Simulation summary

zinc-blende NbN; GGA-PBE; density of states within about 0.2 eV of the Fermi level 0.704 states/eV per atom; mean Fermi velocity 3.628 10⁵ m/s
LiYAgP2 (#47), -2% axial strain in the [010] direction; vdW-DF-cx; volume 17.2 Å³/atom
Pt2Si (I4/mmm), +1.5% uniaxial strain along [001], other dimensions held; GGA-PBE; lowest optical phonon at the zone centre (negative if imaginary) 119.2 cm⁻¹
FeSeO4 (Cmcm); PBE+U (remark: not the ground state); net moment 0.67 μB/atom
BaSrZrTiO6 (#25), +1.5% uniaxial deformation along [001], cell otherwise fixed; MACE-MPA-0 (machine-learned potential); energy relative to the unstrained cell 1.400 meV/atom; uniaxial stress, positive in tension 2.005 GPa
Sn3N4 (#220); GGA-PBE; volume 15.2 Å³/atom
Mg3Zn5Te8 (#6); LAK; mean electron mass 0.17 m_e
CoZnO3 (#148); B3LYP; net moment 0.20 μB/atom
PdNi7Ge4Si4 (#6), ε_biax = +2.25% in the (001) plane; r²SCAN (remark: doubtful); energy relative to the unstrained cell 7.835 meV/atom
VSn2S6 (#164), (0001) in-plane biaxial strain of +2%, no out-of-plane cell relaxation; LDA; density of states within about 0.2 eV of the Fermi level 0.385 states/eV per atom; spin polarisation near the Fermi level 83.40 %; largest spin moment on one atom 1.492 μB
ScBiO3 (#194); PBE0; calculated band gap 3.48 eV
Sc2GaN3 (#71); PET-OMat-S (machine-learned potential) (remark: without LO-TO splitting); top optical phonon 583 cm-1
Ga5AlP3As3 (#6), ε_biax = +2.4% in the (010) plane; LDA; calculated band gap 0.44 eV
Ba3SrTaNbSe9 (#156); GGA-PBE (remark: doubtful: it includes the strain energy of another functional's geometry); energy of formation -1.31 eV/atom
CdSnNSb (#156); GGA-PBE; lowest optical phonon at the zone centre (negative if imaginary) 47.57 cm⁻¹
SiGe (#119); GGA-PBE (remark: doubtful: it includes the strain energy of another functional's geometry); energy of formation 0.33 eV/atom
Cd4SeSTe2 (#6), (001) in-plane biaxial strain of +2.4%, no out-of-plane cell relaxation; HSE; calculated smallest direct gap 0.539 eV
Fe3CoB4 (#6), -1.5% axial strain in the [010] direction; GGA-PBE; longest distance from Co to its first shell of neighbours 2.139 Å; mean transverse strain 0.549 %
AlCl3 (C2/m), -0.75% biaxial strain in the (001) plane; PBE+D3; volume 22.7 Å³/atom; vs experiment: unstrained AlCl3 (C2/m): volume = 22.09 Å³/atom (diffraction)
Pb2CGe (#160); GGA-PBE; volume 26.5 Å³/atom
CdZn5S5Se (#156); PET-OMat-S (machine-learned potential); bulk modulus 63 GPa
AgCrTe2 (#164); PET-OMat-S (machine-learned potential); energy of formation -0.13 eV/atom
RbIF2 (R-3m); GGA-PBEsol; volume 24.4 Å³/atom
Sn2HgSeTe2 (P-3m1), -1% biaxial strain in the (0001) plane; WC; density of states within about 0.2 eV of the Fermi level 0.383 states/eV per atom
chalcopyrite LiGaSe2; GGA-PBEsol; elastic Debye temperature 234.6 K
HgBe2SeTe2 (#119); GGA-PBE; mean electron mass 0.10 m_e
CdMg2CuO4 (#6); r²SCAN; density of states within about 0.2 eV of the Fermi level 0.246 states/eV per atom; spin polarisation near the Fermi level -99.99 %; largest spin moment on one atom 0.646 μB
GeWO5 (#107); GGA-PBE; volume 16.6 Å³/atom
L21 TiCo2Sn; GGA-PBEsol (remark: doubtful); density of states within about 0.2 eV of the Fermi level 0.411 states/eV per atom; spin polarisation near the Fermi level 36.57 %
cubic perovskite BaTiO3; GGA-PBEsol; volume 12.5 Å³/atom; vs experiment: volume = 12.86 Å³/atom (diffraction)
MoAl5 (#182), -1% axial strain in the [0001] direction; r²SCAN; lattice constant a 4.879 Å; lattice constant c 8.737 Å; density 4.257 g/cm³; mean distance to the nearest neighbour 2.721 Å; shortest distance from Mo to its first shell of neighbours 2.718 Å; longest distance from Mo to its first shell of neighbours 2.817 Å; vs experiment: unstrained MoAl5 (P6322): a = 4.912, c = 8.86 Å (diffraction); unstrained MoAl5 (phase not stated): density = 3.981 g/cm³ (X-ray)
Al2PAs (#160); GFN1-xTB (tight binding) (remark: without LO-TO splitting); top optical phonon 393 cm-1